Calculated properties

Li4Ni3GaGe2 in R3m | a learned potential, on a structure that the potential relaxed and DFT didn't | volume after relaxation with a machine-learning interatomic potential instead of DFT: 12.39 Å3/atom | energy of formation ΔE_f from a machine-learned interatomic potential at the geometry optimized with that potential rather than DFT: -0.385 eV per atom | MLIP energy above competing phases (MLIP-relaxed structure, no DFT relaxation): 21 meV atom⁻¹
CrO2 in Cmcm | a learned potential, on a structure that the potential relaxed and DFT didn't | volume after relaxation with a machine-learning interatomic potential instead of DFT: 11.02 Å3/atom | energy of formation ΔE_f from a machine-learned interatomic potential at the geometry optimized with that potential rather than DFT: -1.909 eV per atom | MLIP energy above competing phases (MLIP-relaxed structure, no DFT relaxation): 91 meV atom⁻¹ [experimental value: CrO2 (P42/mnm): volume 9.50 Å³/atom (diffraction), formation enthalpy -598 kJ/mol (298 K)]
Mn2Co2Rh3Pd in Pmmm | a learned potential, on a structure that the potential relaxed and DFT didn't | volume after relaxation with a machine-learning interatomic potential instead of DFT: 13.33 Å3/atom | energy of formation ΔE_f from a machine-learned interatomic potential at the geometry optimized with that potential rather than DFT: -0.118 eV per atom | MLIP energy above competing phases (MLIP-relaxed structure, no DFT relaxation): 99 meV atom⁻¹
MnTiCl5 in C2/m | a learned potential, on a structure that the potential relaxed and DFT didn't | volume after relaxation with a machine-learning interatomic potential instead of DFT: 23.89 Å3/atom | energy of formation ΔE_f from a machine-learned interatomic potential at the geometry optimized with that potential rather than DFT: -1.745 eV per atom | MLIP energy above competing phases (MLIP-relaxed structure, no DFT relaxation): 47 meV atom⁻¹
BaLa2O4 in Cmcm | a learned potential, on a structure that the potential relaxed and DFT didn't | volume after relaxation with a machine-learning interatomic potential instead of DFT: 20.29 Å3/atom | energy of formation ΔE_f from a machine-learned interatomic potential at the geometry optimized with that potential rather than DFT: -3.225 eV per atom | MLIP energy above competing phases (MLIP-relaxed structure, no DFT relaxation): 287 meV atom⁻¹
Mn3PbBi2 in P63/mmc | a learned potential, on a structure that the potential relaxed and DFT didn't | volume after relaxation with a machine-learning interatomic potential instead of DFT: 23.50 Å3/atom | energy of formation ΔE_f from a machine-learned interatomic potential at the geometry optimized with that potential rather than DFT: 0.107 eV per atom | MLIP energy above competing phases (MLIP-relaxed structure, no DFT relaxation): 107 meV atom⁻¹
RbKTl4S3 in Cm | a learned potential, on a structure that the potential relaxed and DFT didn't | volume after relaxation with a machine-learning interatomic potential instead of DFT: 30.52 Å3/atom | energy of formation ΔE_f from a machine-learned interatomic potential at the geometry optimized with that potential rather than DFT: -0.630 eV per atom | MLIP energy above competing phases (MLIP-relaxed structure, no DFT relaxation): 21 meV atom⁻¹
Ni6Nb2O11 in Amm2 | a learned potential, on a structure that the potential relaxed and DFT didn't | volume after relaxation with a machine-learning interatomic potential instead of DFT: 10.95 Å3/atom | energy of formation ΔE_f from a machine-learned interatomic potential at the geometry optimized with that potential rather than DFT: -1.766 eV per atom | MLIP energy above competing phases (MLIP-relaxed structure, no DFT relaxation): 91 meV atom⁻¹
NaBiAl2O6 in R3 | a learned potential, on a structure that the potential relaxed and DFT didn't | volume after relaxation with a machine-learning interatomic potential instead of DFT: 10.27 Å3/atom | energy of formation ΔE_f from a machine-learned interatomic potential at the geometry optimized with that potential rather than DFT: -2.257 eV per atom | MLIP energy above competing phases (MLIP-relaxed structure, no DFT relaxation): 116 meV atom⁻¹
Sc3Mn2Co4Sb5 in P-4 | a learned potential, on a structure that the potential relaxed and DFT didn't | volume after relaxation with a machine-learning interatomic potential instead of DFT: 18.96 Å3/atom | energy of formation ΔE_f from a machine-learned interatomic potential at the geometry optimized with that potential rather than DFT: -0.510 eV per atom | MLIP energy above competing phases (MLIP-relaxed structure, no DFT relaxation): 57 meV atom⁻¹
Y2P5 in Cmcm | a learned potential, on a structure that the potential relaxed and DFT didn't | volume after relaxation with a machine-learning interatomic potential instead of DFT: 18.63 Å3/atom | energy of formation ΔE_f from a machine-learned interatomic potential at the geometry optimized with that potential rather than DFT: -0.614 eV per atom | MLIP energy above competing phases (MLIP-relaxed structure, no DFT relaxation): 463 meV atom⁻¹
BeNi3S4 in P-4m2 | a learned potential, on a structure that the potential relaxed and DFT didn't | volume after relaxation with a machine-learning interatomic potential instead of DFT: 15.38 Å3/atom | energy of formation ΔE_f from a machine-learned interatomic potential at the geometry optimized with that potential rather than DFT: -0.618 eV per atom | MLIP energy above competing phases (MLIP-relaxed structure, no DFT relaxation): 62 meV atom⁻¹
K4Mn2Mo2O11 in Cmcm | a learned potential, on a structure that the potential relaxed and DFT didn't | volume after relaxation with a machine-learning interatomic potential instead of DFT: 15.30 Å3/atom | energy of formation ΔE_f from a machine-learned interatomic potential at the geometry optimized with that potential rather than DFT: -2.049 eV per atom | MLIP energy above competing phases (MLIP-relaxed structure, no DFT relaxation): 133 meV atom⁻¹
TlAgF6 in P-1 | a learned potential, on a structure that the potential relaxed and DFT didn't | volume after relaxation with a machine-learning interatomic potential instead of DFT: 13.36 Å3/atom | energy of formation ΔE_f from a machine-learned interatomic potential at the geometry optimized with that potential rather than DFT: -1.346 eV per atom | MLIP energy above competing phases (MLIP-relaxed structure, no DFT relaxation): 39 meV atom⁻¹
BaGe6 in Im-3m | a learned potential, on a structure that the potential relaxed and DFT didn't | volume after relaxation with a machine-learning interatomic potential instead of DFT: 25.07 Å3/atom | energy of formation ΔE_f from a machine-learned interatomic potential at the geometry optimized with that potential rather than DFT: -0.075 eV per atom | MLIP energy above competing phases (MLIP-relaxed structure, no DFT relaxation): 175 meV atom⁻¹ [experimental value: BaGe6 (Cmcm): volume 22.73 Å³/atom (293 K, diffraction)]
KFeP in P4/nmm | a learned potential, on a structure that the potential relaxed and DFT didn't | volume after relaxation with a machine-learning interatomic potential instead of DFT: 24.84 Å3/atom | energy of formation ΔE_f from a machine-learned interatomic potential at the geometry optimized with that potential rather than DFT: -0.414 eV per atom | MLIP energy above competing phases (MLIP-relaxed structure, no DFT relaxation): -14 meV atom⁻¹
Ba2CrF6 in C2/m | a learned potential, on a structure that the potential relaxed and DFT didn't | volume after relaxation with a machine-learning interatomic potential instead of DFT: 17.01 Å3/atom | energy of formation ΔE_f from a machine-learned interatomic potential at the geometry optimized with that potential rather than DFT: -3.596 eV per atom | MLIP energy above competing phases (MLIP-relaxed structure, no DFT relaxation): 116 meV atom⁻¹
SrLaCoGeO6 in R3 | a learned potential, on a structure that the potential relaxed and DFT didn't | volume after relaxation with a machine-learning interatomic potential instead of DFT: 10.89 Å3/atom | energy of formation ΔE_f from a machine-learned interatomic potential at the geometry optimized with that potential rather than DFT: -2.581 eV per atom | MLIP energy above competing phases (MLIP-relaxed structure, no DFT relaxation): 80 meV atom⁻¹
CuCrO4 in I-4 | a learned potential, on a structure that the potential relaxed and DFT didn't | volume after relaxation with a machine-learning interatomic potential instead of DFT: 13.79 Å3/atom | energy of formation ΔE_f from a machine-learned interatomic potential at the geometry optimized with that potential rather than DFT: -1.258 eV per atom | MLIP energy above competing phases (MLIP-relaxed structure, no DFT relaxation): 90 meV atom⁻¹
K4Fe2Te3O12 in P-3m1 | a learned potential, on a structure that the potential relaxed and DFT didn't | volume after relaxation with a machine-learning interatomic potential instead of DFT: 14.11 Å3/atom | energy of formation ΔE_f from a machine-learned interatomic potential at the geometry optimized with that potential rather than DFT: -1.533 eV per atom | MLIP energy above competing phases (MLIP-relaxed structure, no DFT relaxation): 92 meV atom⁻¹
Er2PdB6 in P4/mbm | a learned potential, on a structure that the potential relaxed and DFT didn't | volume after relaxation with a machine-learning interatomic potential instead of DFT: 11.09 Å3/atom | energy of formation ΔE_f from a machine-learned interatomic potential at the geometry optimized with that potential rather than DFT: -0.500 eV per atom | MLIP energy above competing phases (MLIP-relaxed structure, no DFT relaxation): 160 meV atom⁻¹
Li3P7 in P212121 | a learned potential, on a structure that the potential relaxed and DFT didn't | volume after relaxation with a machine-learning interatomic potential instead of DFT: 19.56 Å3/atom | energy of formation ΔE_f from a machine-learned interatomic potential at the geometry optimized with that potential rather than DFT: -0.377 eV per atom | MLIP energy above competing phases (MLIP-relaxed structure, no DFT relaxation): 43 meV atom⁻¹
Re2FeB2 in Immm | a learned potential, on a structure that the potential relaxed and DFT didn't | volume after relaxation with a machine-learning interatomic potential instead of DFT: 9.86 Å3/atom | energy of formation ΔE_f from a machine-learned interatomic potential at the geometry optimized with that potential rather than DFT: -0.187 eV per atom | MLIP energy above competing phases (MLIP-relaxed structure, no DFT relaxation): 79 meV atom⁻¹
Ca2GaTi2F15 in P63/m | a learned potential, on a structure that the potential relaxed and DFT didn't | volume after relaxation with a machine-learning interatomic potential instead of DFT: 14.32 Å3/atom | energy of formation ΔE_f from a machine-learned interatomic potential at the geometry optimized with that potential rather than DFT: -3.558 eV per atom | MLIP energy above competing phases (MLIP-relaxed structure, no DFT relaxation): 84 meV atom⁻¹